Calculated properties

Te4AsP3Se2 in Cm
functional: HSE06+D3(BJ)
atomic volume: 23.0 Å³/atom

SrMgS4 in I222
functional: PBEsol
formation enthalpy: -1.14 eV/atom

LiKSO4 in I-4
functional: LDA
remark: doubtful
hole eff. mass (directional harmonic avg.): 6.976 mₑ

ordered Zr2Si0.5Ge0.5 in I422
functional: HSE06
DOS within ~0.4 eV of EF: 0.348 states/eV per atom
max. Γ phonon freq. (computed cell): 324.3 cm^-1
enthalpy of mixing ΔH_mix from the I4/mcm end members Zr2Si and Zr2Ge: 2.706 meV per atom

Rb2CrBr4 in I4/mmm
functional: HSE06
formation enthalpy: -1.62 eV/atom

AgInSn in I4mm
functional: HSE06
atomic volume: 23.2 Å³/atom

MgAgZn in P-6m2
functional: r²SCAN
frequency of the lowest Γ-point optical mode (negative values denote imaginary frequencies): 52.56 cm^-1

AgGaGeSe4 in I-4, -1.2% [100] uniaxial strain
functional: r²SCAN
energy relative to the unstrained structure: 0.373 meV per atom
uniaxial normal stress (compression negative): -0.390 GPa

Hf4TiS6Se4 in P3m1
functional: r2SCAN+D3(BJ)
crystal density: 6.152 g/cm³
avg. NN distance rNN: 2.551 Å
unit-cell parameter a: 3.640 Å
c: 29.88 Å
average distance from the Ti site to its 6 nearest neighbors: 2.522 Å

MnCoRuSn in Pmmm
functional: HSE06
remark: doubtful; without LO-TO splitting
top zone-centre optical mode: 248 cm^-1

LiCuGa2Se4 in I-4
functional: vdW-DF
frequency of the lowest Γ-point optical mode (negative values denote imaginary frequencies): 52.31 cm^-1

Heusler NbRu2Ga in Fm-3m
functional: LDA
remark: without LO-TO splitting
top zone-centre optical mode: 242 cm^-1

AlN in R3m, +1.6% uniaxial strain along [0001], other dimensions held
functional: PBEsol
calculated minimum direct band gap: 3.966 eV
experiment: AlN (F-43m): smallest direct gap = 5.93 eV (film, spectroscopic ellipsometry)

KRbBr2F2 in I4mm
functional: r²SCAN
unit-cell parameter a: 3.947 Å
c: 19.54 Å
crystal density: 3.518 g/cm³
avg. NN distance rNN: 2.511 Å
mean bond length at the K site for 5-fold coordination: 2.753 Å

Ca2Sn3As in Cm
functional: r²SCAN
formation enthalpy: -0.55 eV/atom

PbAg2Se2 in P-3m1
functional: BLYP
bulk elastic modulus: 42 GPa

titanium orthosilicate (TiSiO4) in I41/a
functional: HSE06
calculated minimum direct band gap: 4.220 eV

GdSnO in C2/m
functional: r²SCAN
longitudinal wave speed cL in a polycrystal: 4.258 km s⁻¹
aggregate shear-wave velocity VS: 2.385 km s⁻¹
Debye temperature derived from elastic moduli: 285.7 K

BaAgBi in P63/mmc
functional: r²SCAN
formation enthalpy: -0.80 eV/atom

Rb2NaRhBr6 in P-3m1
functional: PBEsol
hole eff. mass (directional harmonic avg.): 3.103 mₑ
G_Hill: 5.49 GPa
aggregate Young's modulus Y (VRH): 13.78 GPa
C11: 23.77 GPa
C12: 7.26 GPa
C13: 2.17 GPa

MnZn3O4 in P-43m
functional: LDA
calculated energy gap: 0.00 eV

MgYCu4 in F-43m
functional: PET-OMat-S (machine-learned potential)
remark: without LO-TO splitting
top zone-centre optical mode: 257 cm^-1

NbRu2Al in Fm-3m
functional: PBEsol
frequency of the lowest Γ-point optical mode (negative values denote imaginary frequencies): 203.4 cm^-1

Al2B2P3As in P3m1, +3% shear strain between [0001] and [11-20]
functional: PET-OMat-S (machine-learned potential)
remark: without LO-TO splitting
top zone-centre optical mode: 712 cm^-1